BaH2TeO2F4 (Pmn21): calculated and measured properties

### Band gap
| source | value | notes |
|---|---|---|
| expt. | 5.9 eV | optical gap |
| rMS-RPBEl | 5.24 eV | calculated |
| r2SCAN+D3(BJ)-ATM | 5.44 eV | calculated |
| PBEsol+D3(BJ) | 4.89 eV | calculated |
| PBEsol | 4.69 eV | calculated |
| HSE06 | 6.38 eV | calculated |
| r2SCAN | 5.45 eV | calculated |
| DD-RSH-CAM with spin-orbit coupling | 8.54 eV | calculated |
| HISS | 7.19 eV | calculated |